DFT results

| formula | symmetry | lab value | theory | remark | formation enthalpy [eV/atom] |
|---|---|---|---|---|---|
| TiRu₂RhAl₂ | Cmmm | - | hybrid DFT (HSE06) | - | -1.10 |
| Li4HfS4 | I-42m | - | PBEsol+SOC | - | -1.35 |
| MgAg2 | C2/c | - | PET-MAD-S 1.6 (machine-learned potential) | - | -0.14 |
| barium zirconium oxide | P6₃/mmc | BaZrO3 (cubic perovskite, Pm-3m): formation enthalpy = -1779 kJ/mol (powder, 298.15 K, bomb calorimetry) | hybrid DFT (HSE06) | - | -3.36 |
| Zr₃TaCN₃ | Amm2 | - | PET-MAD-S 1.6 (machine-learned potential) | - | -1.58 |
| Zr2LiS4 | P2/m | - | hybrid DFT (HSE06) | - | -1.73 |
| Al5BiAs2Se3 | Pmm2 | - | DFT-PBEsol | - | -0.46 |
| silver(I) metaphosphate | C2/m | - | r²SCAN+D4 | - | -1.51 |
| SrTiSb | I4/mmm | - | revTPSS | doubtful: it includes the strain energy of another functional's geometry | -0.61 |
| ordered AlP₀.₆Sb₀.₄ | R3m | - | r²SCAN+D3(BJ) | - | -0.44 |
| Ga₃AlPBi₃ | Pmm2 | - | DFT-PBEsol | - | -0.02 |
| Ge3Se4O2 | P1 | - | SCAN | doubtful: it includes the strain energy of another functional's geometry | -0.63 |
| TiNbRu₃Ag | Amm2 | - | MACE-MPA-0 (machine-learned potential) | - | -0.17 |
| lithium metaborate | I4̄2d | LiBO2 (P21/c): formation enthalpy = -1032.2 kJ/mol (298.15 K) | DFT-PBEsol | - | -2.47 |
| NbZrTa₂Si₂ | Fmm2 | - | PET-MAD-S 1.6 (machine-learned potential) | - | -0.66 |
| NaRhTe2 | R-3m | - | DFT-PBEsol | - | -0.54 |
| CrFe₄Pd | F4̄3m | - | DFT-PBEsol | doubtful | 0.05 |
| In₂AlGaP₂Sb₂ | Pm | - | revTPSS | - | -0.12 |
| Sn₄Te₄SeS | P2/m | - | PET-MAD-S 1.6 (machine-learned potential) | doubtful: it includes the strain energy of another functional's geometry | -0.27 |
| Hf4ZrS9Te | P3m1 | - | r²SCAN+SOC | doubtful: it includes the strain energy of another functional's geometry | -1.73 |
| SnGe₆C | Cm | - | r²SCAN+SOC | - | 0.31 |
| SnTiSi2O7 | C2 | - | MS-PBEl | - | -2.45 |
| GdYIr₃Ga | R3m | - | PET-OMat-S (machine-learned potential) | - | -0.83 |
| Sc₃CoAl₃Si₂ | P6̄2m | - | DFT-PBEsol | - | -0.77 |